Crystal  Space group  System  Theory  Remark  Result  experimental value
BaZnIn  C2/m, monoclinic  -  PET-OMat-S (machine-learned potential)  doubtful: it relaxed to a cell whose proportions differ from the given one's by over 8%  incompressibility 26 GPa  -
Al3B3As4Sb2  P3m1  -1.5% biaxial strain in the (0001) plane  GGA-PBEsol  -  E(ε) − E(0) 4.474 meV per atom; mean in-plane stress (negative in compression) -2.396 GPa  -
Mo<sub>4</sub>IrPt<sub>3</sub>  Amm2, orthorhombic  -  PET-OMat-S (machine-learned potential)  -  softest optical mode frequency at q = 0 (negative if unstable) 92.81 cm^-1  -
W2MoGeC4  P3m1  -  DFT-LDA  -  density of states N(E) averaged over approximately E<sub>F</sub> ± 0.2 eV 0.533 states/eV per atom  -
HgSnSe<sub>2</sub>  P4/mmm, tetragonal  -  GGA-PBEsol  -  V/N 24.4 A^3/atom  -
ScInSSe  R3m  -  AK13  -  CBM effective mass 0.49 m_0  -
Fr2K6Te3Se  Fmm2  -  r²SCAN  -  theoretical direct band gap 2.180 eV  -
Ra<sub>3</sub>Sr<sub>3</sub>S<sub>2</sub>O<sub>4</sub>  P-1, triclinic  -  r²SCAN+D3(BJ)  doubtful: the cell and its end members may not have kept one structure  excess enthalpy over a mechanical mixture of R-3m RaSrS<sub>2</sub> and R-3m RaSrO<sub>2</sub> 108.0 meV per atom  -
ScNaSe2  R3m  on the lattice of ScAgSe2  GGA-PBEsol  -  ε<sub>s</sub> 13.0  -
RuPdGa<sub>2</sub>  P4/mmm, tetragonal  -  PET-MAD-S 1.6 (machine-learned potential)  -  incompressibility 185 GPa  -
Ba<sub>2</sub>SrCaTa<sub>2</sub>O<sub>9</sub>  P-3m1, trigonal  -  r²SCAN  -  average high-frequency dielectric constant 4.140; directionally averaged long-wavelength refractive index 2.035; double refraction (n<sub>e</sub> − n<sub>o</sub>) -0.028  -
Cs<sub>2</sub>TlInTe<sub>2</sub>  Pm, monoclinic  m/n superlattice, m = 1, n = 1  DFT-LDA  -  harmonic mean of the directional hole effective masses 0.770 m_0  -
MoNi  Pmma, orthorhombic  -  revTPSS  doubtful  avg. Fermi velocity v<sub>F</sub> 3.248 10⁵ m/s  -
Ga<sub>9</sub>NAs<sub>8</sub>  P31m, trigonal  (10-10) in-plane biaxial strain of +1.6%  PET-MAD-S 1.6+D3(BJ) (machine-learned potential)  -  V/N 21.4 A^3/atom  -
Ti6Mo3WAl2  I4mm  -  GGA-PBEsol  -  heat of formation -0.22 eV/atom  -
SbBr<sub>3</sub>  P-1, triclinic  under an applied pressure of 2 GPa  r²SCAN+D3(BJ)  -  theoretical direct band gap 2.601 eV  -
BeCdSi<sub>2</sub>As<sub>4</sub>  I-4, tetragonal  uniaxial [001] strain of -2.25%, laterally clamped  r²SCAN  -  E(ε) − E(0) 4.032 meV per atom; applied uniaxial stress (σ > 0 for tension) -2.712 GPa  -
TeP<sub>2</sub>O<sub>6</sub>F<sub>2</sub>  P-3, trigonal  -  DD-r²SCANH  -  theoretical E<sub>gap</sub> 6.89 eV  -
Ti<sub>6</sub>Si<sub>2</sub>P  P-62m, hexagonal  -  r²SCAN  -  electrical resistivity at 300 K 29.1 μΩ-cm  -
ZrIr<sub>2</sub>Ga  I4/mmm, tetragonal  -  HSE12s  -  theoretical E<sub>gap</sub> 0.00 eV  -
SrCO<sub>3</sub>  R3m, rhombohedral  -  MS0  -  harmonic mean of the directional hole effective masses 1.960 m_0  -
cubic CdS  F-43m, cubic  -  TASK  -  theoretical E<sub>gap</sub> 2.55 eV  band gap = 2.42 eV (sphalerite, 298 K)
WNi<sub>6</sub>Zn  P4/mmm, tetragonal  (001) in-plane biaxial strain of +2%  GGA-PBEsol  -  density of states N(E) averaged over approximately E<sub>F</sub> ± 0.2 eV 0.310 states/eV per atom; E(ε) − E(0) 8.019 meV per atom; mean in-plane stress (negative in compression) 5.471 GPa  -
pyrite-type RuS<sub>2</sub>  -  under an applied pressure of 9 GPa  r²SCAN  -  V/N 14.2 A^3/atom  RuS2 (Pa-3) at ambient pressure: volume = 14.72 Å³/atom (diffraction)